Calculated properties

LaAuCd (space group P-62m, No. 189), (0001) face by PBEsol => E_surf 1.08 J/m²
BaMnAsF (space group P4/nmm, No. 129), (112) face by r2SCAN => valence band maximum below the vacuum level 3.63 eV
NaSbTe₂ (space group R-3m, No. 166) by r2SCAN => ρ 5.24 g/cm^3, energy above the convex hull of competing phases -27 meV atom⁻¹, E_coh per atom 2.58 eV per atom; vs expt.: NaSbTe2 (cubic, Fm-3m): density 5.24 g/cm³ (calculated from lattice parameters; quenched, metastable)
Sc4Se3S2 (space group C2/m) by r2SCAN+rVV10 => formation energy per atom -2.06 eV per atom
HgCd₂Se₂S (space group Cmc2₁, No. 36) by Boltzmann equation in r2SCAN+rVV10 => coherence fraction κC/(κP + κC) at 300 K from r2SCAN BTE calculations 11.00 %, highest-to-lowest directional ratio of lattice thermal conductivity κl at 300 K obtained by solving the BTE with r2SCAN force constants 1.28, smallest eigenvalue of the κL tensor at 300 K (r2SCAN-BTE) 0.83 W/(m K), average phonon linewidth-to-frequency ratio at 300 K from the Boltzmann transport equation with r2SCAN 3.70 %, direction-averaged lattice contribution to the thermal conductivity at 300 K from Boltzmann transport theory at the r2SCAN level 0.95 W/(m K)
YMg4Pd (space group Pmma) by isotropic Eliashberg theory in r2SCAN => superconducting critical temperature Tc (isotropic Migdal–Eliashberg, r2SCAN, with any spin–orbit coupling correction) 0.0 K
Li₂S₂ (space group P4₂/mnm, No. 136), (112) face by r2SCAN => E_surf 0.41 J/m²
Bi10Se3 (space group R-3m), wavelength: 633, thickness: 10 by r2SCAN => R(633 nm) 65 %, −ε′/ε″ (633 nm) 0.00, lightness in CIE L*a*b* colour space 86, a* -2, colour coordinate b* -3, C* value in CIELAB colour space 3
PbMn₂O₆ (space group P-31m, No. 162) by r2SCAN => calculated band gap Eg 0.95 eV
hexagonal MgB₂ by r2SCAN => formation energy per atom -0.20 eV per atom; vs expt.: formation enthalpy -55.66 kJ/mol, or -0.1923 eV/atom (calorimetry)
zincblende MgTe by phonons at Γ and the response to a field (r2SCAN+rVV10) => total (electronic + ionic) dielectric constant passed to AMSET 7.2, ħω_po 36 meV
Fe₇Si₄O₁₆ (space group P2₁/c, No. 14) by a symmetry test for piezoelectricity => max. k_t² 0.0 %, d33,max 0.0 pC/N, magnitude of d33 along [001] 0.0 pC/N, maximum longitudinal piezoelectric stress coefficient 0.00 C/m2, maximum e31,f 0.00 C/m2, maximum longitudinal piezoelectric voltage coefficient 0.0 mV m/N
ordered Mg₀.₅Hg₀.₅Se (space group Pmn2₁, No. 31) by DD-RSH-CAM with spin-orbit coupling => calculated energy by which the lowest direct gap exceeds the band gap with the DD-RSH-CAM functional 0.00 eV
Cr2Se3 (space group P-31c), double counting: fixed, bands: r2scan, kelvin: 600 by r2SCAN+DMFT at 600 K with no U on the anions and a fixed double counting, paramagnetic, with an assumed rate for phonons (remark: sensitive to the assumed scattering) => thermopower S (DMFT, PM phase, 600 K) -36.8 uV/K
CaSb₂Te₄ (space group R-3m, No. 166) by HSE06, with r2SCAN's spin-orbit correction => calculated absorber energy bandgap (Eg) in the photodiode 0.53 eV
LiRuO2 (space group C2/m), gap: own, wavelength: 248, period: 100, width: 30, height: 150 by Meep, on r2SCAN => WGP ER (λ = 248 nm) 7.8 dB, WGP transmittance at 248 nm 76 %